Simulation summary

According to r2SCAN+U, monoclinic FeNiLa2O6 [P2_1/c] has an average volume per atom of 12 Å3/atom. At the r2SCAN+U level, rhombohedral Mo3VO6 [R3] shows a computed band-gap energy of 1.4 eV. According to DFT (PBE), orthorhombic ZnTmCsTe3 [Cmcm] has an average volume per atom of 37 Å3/atom. In experiments on it, the volume is 34.86 Å³/atom (153 K, diffraction). At the r2SCAN+rVV10 level, orthorhombic PbSe [Cmcm] shows a mass density of 8.36 g/cm³, an energy relative to the most stable decomposition products of 35 meV atom⁻¹ and an energy of cohesion of 3.54 eV per atom. As measured, PbSe (Fm-3m) has a cohesive energy of 523 kJ/mol, or 2.71 eV per atom (heats of formation). As measured, PbSe (cubic, Fm-3m) has a density of 8.15 g/cm³. At the r2SCAN meta-GGA level, V5W7Os4 [P2] shows a mass density of 16.25 g/cm³, an energy relative to the most stable decomposition products of 37 meV atom⁻¹, an energy of cohesion of 7.15 eV per atom and a D(EF) of 0.79 per eV per atom. According to r2SCAN meta-GGA, hexagonal CuPmGe [P-6m2] has a formation enthalpy of -0.7 eV per atom. At the r2SCAN meta-GGA level, monoclinic VK3O4 [P2_1/m] shows a mass density of 2.67 g/cm³, an energy relative to the most stable decomposition products of 6 meV atom⁻¹ and an energy of cohesion of 4.69 eV per atom. According to r2SCAN meta-GGA, orthorhombic MgSmSb [Cmcm] (spin-unpolarized) has a formation enthalpy of -0.9 eV per atom. At the r2SCAN meta-GGA level, rhombohedral AgYO2 [R-3m] shows an average volume per atom of 16 Å3/atom. According to r2SCAN+U, orthorhombic Co2LaBaO5 [Pmma] has a formation enthalpy of -2.4 eV per atom. At the r2SCAN+rVV10 level, rhombohedral Pb2SbTe2 [R-3m] shows a net spin moment of 0.0 μ_B/atom. According to r2SCAN meta-GGA, tetragonal Co3FePrSi4 [I4/mmm] (remark: 4f moments left out) has a maximum atomic magnetic moment μ_max of 0.70 Bohr magnetons, a μ_0M_s of 0.12 T, an absolute value of the spin polarization at EF of 33 % and an energy gain of the FM state over the most stable alternative spin configuration of 4.3 meV per magnetic atom. At the r2SCAN meta-GGA level, hexagonal NiThSi [P6_3/mmc] shows a net spin moment of 0.0 μ_B/atom. According to r2SCAN+U, monoclinic CoNaKO3 [C2/c] has an average volume per atom of 13 Å3/atom. According to r2SCAN meta-GGA, cubic FeBiK2O6 [Fm-3m] has a computed band-gap energy of 0.0 eV. According to r2SCAN meta-GGA, AuBe5-type Ni5Hf has a mass density of 10.85 g/cm³, an energy relative to the most stable decomposition products of 19 meV atom⁻¹, an energy of cohesion of 5.25 eV per atom and a D(EF) of 0.70 per eV per atom. According to GLLB-SC, cubic AlTl2KF6 [Fm-3m] has a computed GLLB-SC direct–fundamental gap difference of 0.00 eV. According to HSEsol, orthorhombic AgCs2Cl4 [Cmmm] has a computed minimum vertical gap between the valence and conduction bands of 0.56 eV, a mass density of 3.87 g/cm³ and an energy relative to the most stable decomposition products of 10 meV atom⁻¹. According to r2SCAN meta-GGA, tetragonal BePdLi [P4mm] has a mass density of 5.20 g/cm³, an energy of cohesion of 3.49 eV per atom and a D(EF) of 0.30 per eV per atom. According to HSEsol, trigonal Cu2CaTeBr2 [P-3m1] has a formation enthalpy of -1.1 eV per atom. According to HSEsol, hexagonal TaCsSe3 [P6_3/mmc] has an average volume per atom of 30 Å3/atom. According to r2SCAN+U+rVV10, LiNiO2 [I41/amd] has an average volume per atom of 8 Å3/atom. At the r2SCAN meta-GGA level, cubic MnMgH3 [Pm-3m] shows an average volume per atom of 7 Å3/atom. At the r2SCAN meta-GGA level, monoclinic AgLiF4 [C2/m] (along: 0 0 1) shows a peak tensile stress σ_max of the ideal crystal of 4.7 GPa and an elongation at peak tensile stress of 20 %. At the r2SCAN meta-GGA level, trigonal Fe3MnN4 [P3m1] shows a maximum atomic magnetic moment μ_max of 3.19 Bohr magnetons, a μ_0M_s of 0.00 T and an absolute value of the spin polarization at EF of 0.0 %. At the r2SCAN+D4 level, NOCl [Pnma] shows an average volume per atom of 18 Å3/atom. According to r2SCAN meta-GGA, orthorhombic Os2CrMnO5F3 [Pmn2_1] has a mass density of 7.73 g/cm³, an energy of cohesion of 5.22 eV per atom and a D(EF) of 0.16 per eV per atom. According to r2SCAN+rVV10, rhombohedral CoCl2O8 [R-3] has a mass density of 3.11 g/cm³, an energy relative to the most stable decomposition products of 193 meV atom⁻¹ and an energy of cohesion of 2.96 eV per atom. When CoCl2O8 (R-3m) is measured, the density is 2.95 g/cm³. At the r2SCAN+rVV10 level, hexagonal Sn3CoRb [P6_3/mmc] shows an average volume per atom of 33 Å3/atom. At the r2SCAN meta-GGA level, tetragonal BeY2SrO5 [I4/mcm] shows a net spin moment of 0.0 μ_B/atom. At the r2SCAN meta-GGA level, orthorhombic RhPd2Te2 [Ibam] (spin-unpolarized) shows a formation enthalpy of -0.4 eV per atom. According to DFT (PBE), Nb3Ga2 [P4/mbm] has a bulk modulus of 167 GPa.